Computed values

Within LDA, the (110) surface of Mg2NiAg (space group Fm-3m) (4.5 Å film) (remark: doubtful: it includes the strain energy of another functional's geometry) is found to have a surface energy γ of 1.12 J/m².
Zn_Al in Ru3CuAl4 (space group P4/mmm) (12.5% Zn) was studied in r²SCAN, where its N(E) within ~0.4 eV of E_F equals 0.452 states/eV per atom.
Within r2SCAN+SOC, Al substituting for Zn (site 2 of 2) in Hf2Zn3Ga (space group Fmmm) (1 in 18) is found to have a N(E) within ~0.4 eV of E_F of 0.376 states/eV per atom.
An isolated sheet of Ag2RhBr6 (space group P-31m) (1 layer) was studied in LDA, where its N(E) within ~0.2 eV of E_F equals 1.218 states/eV per atom.
A (11-20) film of Sr2BiI (about 10 Å thick (on the ordered crystal's own axes)) was studied in HSE03, where its IP equals 3.83 eV.
Hf6AlInP2 (space group Amm2) was studied in PBEsol, where its formation energy equals -0.65 eV atom⁻¹.
Pb4SnSe2STe2 (space group Amm2) was studied in MACE-MPA-0 (machine-learned potential) (remark: doubtful: the cell and its end members may not have kept one structure), where its ΔH_mix relative to Pb4SnSe3Te2 (I4mm) and Pb4SnS3Te2 (I4mm) equals 1.133 meV atom⁻¹.
The (100) surface of HfAgGe2 (space group P4/nmm) (3.8 Å film) was studied in HSE06, where its N(E) within ~0.2 eV of E_F equals 0.421 states/eV per atom.
Within PBEsol, Cd_Y (site 2 of 2) in YSi3 (space group I4/mmm) (1 in 8) (remark: doubtful) is found to have a ΔE_sub of 3.28 eV.
Within r2SCAN+SOC, TaNbCAs (space group P63mc) is found to have a N(E) within ~0.4 eV of E_F of 0.321 states/eV per atom.
The (001) surface of LaAlGe2 (space group Cmcm) (4.7 Å film) was studied in BEEF-vdW, where its vacuum work function equals 4.15 eV.
Within PET-MAD-S 1.6 (machine-learned potential), Mg2Pb3S4Se (space group R-3m) (remark: without LO-TO splitting) is found to have a highest phonon wavenumber at q = 0 (without LO–TO splitting) of 329 cm-1.
Within r2SCAN+rVV10, the (11-20) surface of La3Bi2Te (space group P-3m1) (4.6 Å film) is found to have a surface energy γ of 0.93 J/m².
The (110) surface of Au3Ag2 (space group I4/mmm) (8.1 Å film) was studied in rMS-RPBEl (remark: doubtful: it includes the strain energy of another functional's geometry), where its surface energy γ equals 0.93 J/m².
W8Ru (space group I4/mmm) was studied in HSE06, where its theoretical bandgap energy equals 0.00 eV.
Within PBEsol, Sn5HgSe6 (space group C2/m) is found to have a N(E) within ~0.4 eV of E_F of 0.311 states/eV per atom.
The (010) surface of Ca2CdAsBi (space group Cmc21) (8.1 Å film) was studied in N12, where its IP equals 2.48 eV.
Within r²SCAN, Sn6GeSi5 (space group Pm) is found to have an a of 7.386 Å, a lattice constant b of 4.255 Å and a c-axis length of 10.45 Å.
Ta_V[0] in TaVAl (space group Imma) (36-atom cell, from the pure elements) was studied in MS-B86bl (remark: doubtful: it includes the strain energy of another functional's geometry), where its formation energy equals 0.46 eV.
Within CAM-B3LYP, Vac_Sr[0] in SrZrGeO5 (space group C2/c) (32-atom cell) is found to have a theoretical occupied-unoccupied gap of 5.157 eV, a total spin magnetic moment of the cell of 2 μB and a maximum local spin moment of 0.614 μB.
WC-type MoP was studied in HSE06, where its theoretical bandgap energy equals 0.00 eV. When it is measured, the band gap is 0 eV (a metal, no gap).
Within mBEEF, the (010) surface of PtSeTe (space group C2/m) (4.0 Å film) (remark: doubtful: it includes the strain energy of another functional's geometry) is found to have a surface energy γ of 0.52 J/m².
Within SevenNet-0 (machine-learned potential), CuAgO2 (space group I4122) is found to have a bulk modulus B of 117 GPa. Experimentally, CuAgO2 (C2/m) has a bulk modulus of 118.2 GPa (high-pressure X-ray powder diffraction to 36 GPa).
A (110)-oriented slab of Sc2NiAl (about 9 Å thick, with Ga for the outermost Al) was studied in PBEsol, where its average nearest-neighbor distance equals 2.623 Å, its thickness between the outermost atoms equals 6.903 Å and its shortest interatomic distance between a substituted site and the remainder of the film equals 2.864 Å.